Calculated properties

GGA-PBEsol gives titanium monosilicide (TiSi) in P6$_{3}$/mmc a volume of 16 Å³ per atom.
PET-MAD-S 1.6 (machine-learned potential) predicts that PbSiGe$_{2}$ in P3m1 (-1.5% biaxial strain in the (0001) plane) has a volume of 26 Å³ per atom.
GGA-PBE gives Nd$_{2}$Co$_{3}$Ge$_{5}$ in Ibam a lattice constant a of 9.810 Å, a lattice constant b of 11.85 Å and a lattice constant c of 5.903 Å.
GGA-PBE gives SnSi4C5 in I-4m2 (+1.5% biaxial strain in the (100) plane) a mean electron mass of 0.30 electron masses.
LDA predicts that Mo$_{3}$Ag in Pm$\bar{3}$n has a volume of 15 Å³ per atom.
GGA-PBEsol predicts that α-quartz silica in P3$_{1}$21 (+1.2% biaxial strain in the (0001) plane) has a calculated band gap of 5.6 eV. Measurements on unstrained SiO2 (hexagonal, P3121) find a band gap of 8.9 eV (direct).
SCAN gives HfGeTi$_{2}$O$_{8}$ in Pmm2 a calculated smallest direct gap of 2.727 eV.
GGA-PBEsol gives cobalt(II) selenide (CoSe) in Fm$\bar{3}$m (at 3 GPa) a density of 8.219 g/cm³, a mean distance to the nearest neighbour of 2.406 Å and a shortest distance from Co to another atom of 2.406 Å. When CoSe (B8, P63/mmc) at ambient pressure is measured, the density is 7.647 g/cm³.
EAM (force field) predicts that B2 NiAl in Pm-3m has a volume of 13 Å³ per atom. When it is measured, the volume is 11.96 Å³/atom (diffraction).
GGA-PBEsol predicts that CdMnTe$_{2}$ in P$\bar{3}$m1 (-3% uniaxial strain along [0001]) has a density of states within about 0.2 eV of the Fermi level of 0.650 states/eV per atom, a mean Fermi velocity of 3.578 10⁵ m/s, a spin polarisation near the Fermi level of -7.43 % and a largest spin moment on one atom of 3.897 μB.
GGA-PBE gives Bi2TaSbO8 in Cm (+1.5% biaxial strain in the (010) plane) a mean electron mass of 1.02 electron masses.
GGA-PBE predicts that Pb$_{3}$HfNb$_{2}$O$_{9}$ in Cmmm (remark: doubtful: it includes the strain energy of another functional's geometry) has an energy of formation of -2.1 eV per atom.
SCAN gives Nb2CAs MAX phase in P63/mmc a calculated band gap of 0.0 eV. Experiment gives it a band gap of 0 eV (a metal, no gap).
r2SCAN0 predicts that Hf$_{2}$TiS$_{3}$Se$_{3}$ in P3m1 has a calculated band gap of 1.6 eV.
GGA-PBEsol gives KBe$_{2}$BO$_{3}$F$_{2}$ in R32 (at 20 GPa) a density of 3.495 g/cm³, a mean distance to the nearest neighbour of 1.552 Å, a shortest distance from F to its first shell of neighbours of 1.493 Å, a longest distance from F to its first shell of neighbours of 1.493 Å and a change in volume of -31.41 %. In experiments on KBe2BO3F2 (R32) at ambient pressure, the density is 2.4 g/cm³ (single crystal).
GGA-PBE gives CdZnTe$_{2}$ in I4/mcm a volume of 27 Å³ per atom.
r2SCAN+D3(BJ)-ATM predicts that InAl2P2Sb in P3m1 (remark: doubtful) has a mean electron mass of 0.15 electron masses.
GGA-PBEsol predicts that GaVC2 in R3m (remark: doubtful: the result may have an error that comes from the set-up or the analysis) has a mean electron mass of 0.63 electron masses.
SevenNet-0 (machine-learned potential) predicts that Mg$_{6}$Sb$_{3}$As in R$\bar{3}$m (at 4 GPa) has a volume of 26 Å³ per atom.
GGA-PBE predicts that Li$_{4}$Hf$_{2}$SiGeO$_{10}$ in P$\bar{4}$m2 has a calculated smallest direct gap of 4.579 eV.
PBE+D3(BJ) gives Ga$_{8}$Se$_{5}$S$_{3}$ in Cm a calculated smallest direct gap of 1.091 eV.
PBE+D3(BJ) predicts that Nb2W2SSe7 in Pm (+1% biaxial strain in the (001) plane) has a longest distance from Se to its first shell of neighbours of 2.611 Å and a strain normal to the (001) plane of -0.384 %.
GGA-PBEsol gives SnGe6C in P3m1 a density of states within about 0.2 eV of the Fermi level of 0.062 states/eV per atom.
GGA-PBEsol predicts that PbZnS$_{2}$ in R$\bar{3}$m has a volume of 20 Å³ per atom.
GFN1-xTB (tight binding) gives CSi3 in P-4m2 a bulk modulus of 129 GPa.
PET-OMAD-S (machine-learned potential) predicts that VMo$_{4}$ in Fmmm has a volume of 15 Å³ per atom.
GGA-PBEsol predicts that HfMoN$_{2}$ in P$\bar{3}$m1 (+1.5% uniaxial strain along [1-100]) (remark: doubtful) has a mean Fermi velocity of 3.616 10⁵ m/s.
WC predicts that titanium nitride (TiN) (on the lattice of HfN) has a density of states within about 0.2 eV of the Fermi level of 0.568 states/eV per atom and a mean Fermi velocity of 5.607 10⁵ m/s.
GLLB-SC gives hafnium titanate (HfTiO$_{4}$) in P2$_{1}$/m (at 6 GPa) (remark: doubtful) a mean electron mass of 4.30 electron masses.
GGA-PBE gives a freestanding sheet of ZrPtS$_{2}$Se$_{2}$ (+1.6% biaxial strain in its plane) (remark: doubtful) an electron affinity of 5.2 eV.
r²SCAN predicts that LiBiO3 in R-3c has a lattice constant a of 5.371 Å, a lattice constant c of 14.25 Å, a density of 7.390 g/cm³, a mean distance to the nearest neighbour of 1.945 Å, a shortest distance from Li to its first shell of neighbours of 1.906 Å and a longest distance from Li to its first shell of neighbours of 1.906 Å.
PET-OMAD-S (machine-learned potential) predicts that Pb$_{2}$CuH$_{6}$ in I4/mmm (remark: doubtful: it relaxed to a cell whose proportions differ from the given one's by over 8%) has an elastic constant C44 of 32.48 GPa.